First-principles data

Within G0W0@r2SCAN, Rb2S3 (Cmc21) is found to have a minimum direct gap from r²SCAN-based G₀W₀ of 3.43 eV and a smallest vertical gap minus band gap by single-shot GW on r2SCAN orbitals of 0.05 eV.
Within G0W0@r2SCAN, Ga₂Os (Fddd) (start: r²SCAN) is found to have a minimum direct gap from r²SCAN-based G₀W₀ of 1.24 eV and a smallest vertical gap minus band gap by single-shot GW on r2SCAN orbitals of 0.23 eV.
chalcopyrite silver indium sulfide (I-42d) was studied in G0W0@r2SCAN, where its minimum direct gap from r²SCAN-based G₀W₀ equals 1.55 eV and its smallest vertical gap minus band gap by single-shot GW on r2SCAN orbitals equals 0.00 eV. Experimentally, it has a band gap of 1.87 eV (300 K).
Within G0W0@r2SCAN, zirconium nitride chloride (R-3m) (start: r²SCAN) is found to have a minimum direct gap from r²SCAN-based G₀W₀ of 3.41 eV and a smallest vertical gap minus band gap by single-shot GW on r2SCAN orbitals of 0.35 eV. In the lab, ZrNCl (R-3m) shows a smallest direct gap of 3.4 eV (at an unstated temperature, by optical absorption).
Within G0W0@r2SCAN, monoclinic barium bismuthate (C2/m) is found to have a minimum direct gap from r²SCAN-based G₀W₀ of 1.84 eV and a smallest vertical gap minus band gap by single-shot GW on r2SCAN orbitals of 1.04 eV.
Within G0W0@r2SCAN, wurtzite-derived Mg₂SbN₃ (Cmc2₁) (start: r²SCAN) is found to have a minimum direct gap from r²SCAN-based G₀W₀ of 3.08 eV and a smallest vertical gap minus band gap by single-shot GW on r2SCAN orbitals of 0.00 eV.
Within G0W0@r2SCAN, calcium orthostannate (Pbam) is found to have a minimum direct gap from r²SCAN-based G₀W₀ of 5.21 eV and a smallest vertical gap minus band gap by single-shot GW on r2SCAN orbitals of 0.03 eV. Experiment gives it a band gap of 5.05 eV.
Within G0W0@r2SCAN, ErLiS₂ (R-3m) (remark: 4f levels left out) is found to have a minimum direct gap from r²SCAN-based G₀W₀ of 4.75 eV and a smallest vertical gap minus band gap by single-shot GW on r2SCAN orbitals of 1.15 eV.
Within G0W0@r2SCAN, FeSi-type ruthenium monosilicide (start: r²SCAN) is found to have a minimum direct gap from r²SCAN-based G₀W₀ of 0.55 eV and a smallest vertical gap minus band gap by single-shot GW on r2SCAN orbitals of 0.11 eV. Experimentally, RuSi (P213) has a band gap of 0.31 eV (activated resistivity).
MoSr₃N₄ (Pbca) was studied in G0W0@r2SCAN, where its minimum direct gap from r²SCAN-based G₀W₀ equals 3.61 eV and its smallest vertical gap minus band gap by single-shot GW on r2SCAN orbitals equals 0.00 eV.
Within G0W0@r2SCAN, marcasite-type osmium diphosphide is found to have a minimum direct gap from r²SCAN-based G₀W₀ of 1.54 eV and a smallest vertical gap minus band gap by single-shot GW on r2SCAN orbitals of 0.34 eV.
marcasite ruthenium diphosphide was studied in G0W0@r2SCAN, where its minimum direct gap from r²SCAN-based G₀W₀ equals 1.42 eV and its smallest vertical gap minus band gap by single-shot GW on r2SCAN orbitals equals 0.44 eV.
Within G0W0@r2SCAN, MgNa₂Cl₄ (Pbam) is found to have a minimum direct gap from r²SCAN-based G₀W₀ of 8.31 eV and a smallest vertical gap minus band gap by single-shot GW on r2SCAN orbitals of 0.00 eV.
InSiS₃ (P-31m) (start: r²SCAN) was studied in G0W0@r2SCAN, where its minimum direct gap from r²SCAN-based G₀W₀ equals 3.27 eV and its smallest vertical gap minus band gap by single-shot GW on r2SCAN orbitals equals 0.69 eV.
Lu2O3 (Ia-3) was studied in G0W0@r2SCAN, where its minimum direct gap from r²SCAN-based G₀W₀ equals 5.91 eV and its smallest vertical gap minus band gap by single-shot GW on r2SCAN orbitals equals 0.00 eV. In the lab, Lu2O3 (Ia-3) shows a band gap of 5.8 eV (cubic).
SnPbS₂ (Pmc2₁) (start: r²SCAN) was studied in G0W0@r2SCAN, where its minimum direct gap from r²SCAN-based G₀W₀ equals 1.75 eV and its smallest vertical gap minus band gap by single-shot GW on r2SCAN orbitals equals 0.38 eV.